L12 MnNi3, substitutional Ir impurity at the Ni site, 1-in-24 replacement
functional: r2SCAN+rVV10
substitution energy: 0.2 eV

Nb2CoSi2 [C2/m], (010) surface, 7.3 Å film
functional: HSE12s
work function: 4.5 eV

Mg2InN (11-20) [R-3m, no. 166], 9.6 Å thick film
functional: DFT (PBEsol)
work function: 3.8 eV

Ga8As5Sb3 [P-4], Sn substituting for As (site 2 of 4), 1 in 10
functional: r2SCAN+rVV10
computed widest gap near the Fermi level: 0.438 eV
computed gap between filled and empty levels: 0.000 eV

Sr3BeN2O [P4/mmm, no. 123]
functional: MN12-SX
computed widest gap near the Fermi level: 1.905 eV
computed gap between filled and empty levels: 1.905 eV

CaFe2Al3 [Cmcm, no. 63], neutral Ca-site vacancy, 24-site supercell, all Δμ = 0 relative to the elemental phases
functional: hybrid DFT (HSE06)
remark: doubtful: it includes the strain energy of another functional's geometry
formation energy: 2.5 eV

VIr5 (1 0 0) [Cmmm, no. 65], 3.8 Å thick film
functional: DFT (r2SCAN)
work function: 5.3 eV

Ga4Al4N7As [Cm], Hg substituting for Al (site 3 of 4), 25% Hg
functional: DFT (r2SCAN)
lattice constant a: 24.69 Å
lattice constant b: 3.189 Å
lattice constant c: 5.813 Å
mean distance from the doped site to its 3 nearest neighbours: 2.286 Å
change in volume per atom: 13.46 %

Mg3IrCu2 [P-3m1, no. 164], substitutional Fe impurity at the Cu site (site 3 of 3), 1-in-12 replacement
functional: DFT (r2SCAN)
lattice constant a: 4.390 Å
lattice constant c: 10.82 Å
mean distance from the doped site to its 14 nearest neighbours: 2.903 Å
change in volume per atom: 0.690 %

Fe2Ni7 (0001) [P-31m, no. 162], 18.1 Å thick film
functional: hybrid DFT (HSE06)
largest spin moment on one atom: 3.279 μB

strontium telluride (SrTe) [P6_3/mmc, no. 194], (10-10) surface, 4.0 Å thick film
functional: hybrid DFT (HSE06)
electron affinity: 2.5 eV
measured: SrTe (Fm-3m): electron affinity 2.4 eV (temperature dependence of conductivity and thermionic emission)

BaCu8P4 [P-1, no. 2]
functional: DFT (LDA)
computed band gap: 0.0 eV

TaNb9 (1 1 0) [P4/mmm, no. 123], 9.2 Å thick film
functional: DFT (r2SCAN)
computed band gap: 0.0 eV

B2 VRu, substitutional K impurity at the vanadium site, 1-in-16 replacement
functional: MS-B86bl
substitution energy: 5.9 eV

Mg4In3Ga2, (110) thin film, ~8 Å thick, indexed on the ordered crystal's axes, outermost In replaced by Hg
functional: hybrid DFT (HSE06)
work function: 3.9 eV

N5S5Cl [C2/c, no. 15], substitutional As impurity at the N site (site 1 of 3), 1-in-20 replacement
functional: HSE06+D3(BJ)
remark: doubtful: it includes the strain energy of another functional's geometry
substitution energy: 0.3 eV